Simulation summary

crystal; space group; system; theory; remark; total magnetic moment per atom [μB/atom]; observed
VCo4Al3; P4/mmm, #123; -; WC; -; 0.27; -
PuO2; I4_1/amd, #141; -; PBEsol; -; 1.33; -
Mn3Pb; P63/mmc; at 2 GPa; PBEsol; -; 1.20; -
Rb2FeF5; P4/mmm, #123; +3% [001] uniaxial strain; LDA; -; 0.00; -
TiCo3; Fm-3m; -; TPSS; -; 1.03; -
Ir6CoNi; C2/m, #12; 120° spiral spin structure; SOGGA; -; 0.00; -
Mn4FePtPd4; P4mm, #99; -; r2SCAN; not the ground state; 2.13; -
Ti5Co4Al; P4/mmm, #123; -2% (110) biaxial strain; PBEsol; doubtful; 0.22; -
Hf3Cr2In3; Immm, #71; -; PBEsol; not the ground state; 0.52; -
Rh2CoPb; I4/mmm; +3% shear strain between [001] and [100]; r2SCAN; -; 0.62; -
FeB; Cmcm, #63; +1% [010] uniaxial strain; r²SCAN-L; -; 0.72; unstrained FeB (beta-FeB type, Pnma): saturation moment per atom = 0.55 μB (4 K, magnetometry)
CuF3; C2/m, #12; -; rev-vdW-DF2; -; 0.50; -
Ni7CoIn4; P-6m2; -; PBEsol; -; 0.06; -
Nb3WFe2; P4/mmm, #123; -; TM; -; 0.28; -
MgNiSn2O6; R3, #146; ↑↓↑↓ spin stacking of (10-11) planes; PBEsol; -; 0.00; -
CrFe5In2; I4/mmm, #139; -; r2SCAN; doubtful; 1.29; -
Mn3CuAl4; Pmmm, #47; +2.4% (001) biaxial strain; r2SCAN; -; 1.07; -
Co2GaGe; Fm-3m; on the lattice of Co2AlGe; r2SCAN; -; 0.34; -
Fe3Pt2Pd; P4/mmm, #123; parallel spins; PBEsol; -; 1.60; -
FeAlSn; I4mm, #107; in the FeAlGe lattice; MS1; -; 0.33; -
La2Rh4FeBi3; P-4m2, #115; -; HISS; not the ground state; 0.43; -
CrAu5As; P4/mmm, #123; -; OFR2; not the ground state; 0.60; -
CoNi3Cu4; P4mm, #99; -; PBEsol; -; 0.39; -
V2MoS6; P-1; on the lattice of V2MoSe6; HSE06; -; 0.22; -
Mo2VSe2Te4; P3m1, #156; biaxially strained by +2% in the (0001) plane, cell otherwise fixed; r²SCAN+rVV10; -; 0.12; -
MnCo2B4; Immm, #71; parallel spins; rMS-RPBEl; -; 0.26; -
Sc2MnCuGa4; Amm2, #38; -; WC; -; 0.29; -
CaCoNiGe2; I-4m2; -1% biaxial strain in the (001) plane; r2SCAN; -; 0.21; -
Ba2CoPO6; Fm-3m, #225; ↑↓↑↓ spin stacking of (001) planes; HSE12s; -; 0.00; -
MnAl2SnO6; R3, #146; -; PBEsol; -; 0.50; -
ScTiMn4; P4/mmm, #123; -; PBEsol; -; 0.24; -
HfZr2VN4; C2, #5; ↑↓↑↓ spin stacking of (110) planes; HISS; -; 0.00; -